{"formula": "ZrTi₃S₈", "sg": "#166", "case": "3 GPa", "xc": "DFT (PBEsol)", "remark": "without LO-TO splitting", "maximum zone-center phonon frequency (no LO-TO splitting) [cm-1]": 386}
{"formula": "YAu₂Ge₂", "sg": "#139", "xc": "HSEsol", "remark": "without LO-TO splitting", "maximum zone-center phonon frequency (no LO-TO splitting) [cm-1]": 300}
{"formula": "InAl₃Sb₄", "sg": "#121", "xc": "DFT (PBEsol)", "remark": "without LO-TO splitting", "maximum zone-center phonon frequency (no LO-TO splitting) [cm-1]": 323}
{"formula": "PbBi₂ZrO₆", "sg": "#146", "xc": "MACE-MPA-0 (machine-learned potential)", "remark": "without LO-TO splitting", "maximum zone-center phonon frequency (no LO-TO splitting) [cm-1]": 551}
{"formula": "zinc oxide (ZnO)", "case": "(10-10) biaxial strain, ε = -1%", "xc": "PET-OMAD-S (machine-learned potential)", "remark": "without LO-TO splitting", "maximum zone-center phonon frequency (no LO-TO splitting) [cm-1]": 528, "observed": "ZnO (P63mc): highest zone-centre phonon 552 cm⁻¹ (the silent B1 mode, at 10 K, by inelastic neutron scattering, on a single crystal)"}
{"formula": "CdZn2S2Se", "sg": "C222", "case": "+0.5% biaxial strain in the (001) plane", "xc": "PET-MAD-S 1.6 (machine-learned potential)", "remark": "without LO-TO splitting", "maximum zone-center phonon frequency (no LO-TO splitting) [cm-1]": 317}
{"formula": "Mg₂CdZnTe₄", "sg": "#25", "case": "applied [010]–[100] shear of +2.25%", "xc": "DFT (r2SCAN)", "remark": "without LO-TO splitting", "maximum zone-center phonon frequency (no LO-TO splitting) [cm-1]": 264}
{"formula": "cesium lead bromide (CsPbBr₃)", "sg": "#167", "case": "(0001) biaxial strain, ε = +3%", "xc": "DFT (r2SCAN)", "remark": "without LO-TO splitting", "maximum zone-center phonon frequency (no LO-TO splitting) [cm-1]": 151}